Calculated properties

monoclinic GaIn3Se4 [Cm], +3.6% [010] uniaxial strain by PET-OMat-S+D3(BJ) (machine-learned potential) (remark: without LO-TO splitting) => highest zone-center phonon 246 cm-1
GaIn2Se3, 2D sheet, uniaxial Δa/a_0 = +1%, with a the shortest lattice vector by HSE06@PBE => calculated smallest direct gap 2.469 eV
orthorhombic GeS [Pnma] by rev-vdW-DF2 => volume 21 Å³/atom [observed: volume 20.48 Å³/atom (diffraction)]
hexagonal Ga2SeS [P6_3mc], -2% [1-100] uniaxial strain by HSE06@PBE => calculated smallest direct gap 2.172 eV
monoclinic Ni2PtRuSi4 [Pm] by TPSS => density of states within about 0.2 eV of the Fermi level 0.356 states/eV per atom
WVS3Se [P3m1] by vdW-DF-cx => magnetic moment 0.1 μB/atom
trigonal GaScYN3 [P3m1] by PBEsol0 => calculated band gap 2.5 eV
monoclinic Pt3ZrSi4 [Pm], ε_biax = -3% in the (001) plane by DFT (PBEsol) => lattice constant a 5.517 Å, lattice constant b 3.515 Å, lattice constant c 6.428 Å, density 10.51 g/cm³, mean distance to the nearest neighbour 2.467 Å, shortest distance from Pt to its first shell of neighbours 2.411 Å
rhombohedral Bi2LiNaO6 [R3] by mBJ => electron effective mass 0.69 m_e
Sn4SiSe10 [P-3m1] by hybrid DFT (HSE06) => calculated band gap 0.9 eV
Sc2AlGa3Sb6 [Cm], at 1.5 GPa by DFT (PBE) => volume 25 Å³/atom
4H-silicon carbide, ε_biax = +3% in the (0001) plane by DFT (PBE) => lowest optical phonon at the zone centre (negative if imaginary) 190.2 cm⁻¹, mean electronic relative permittivity 7.293 [observed: unstrained SiC (4H, P63mc): electronic permittivity 6.78 (along c)]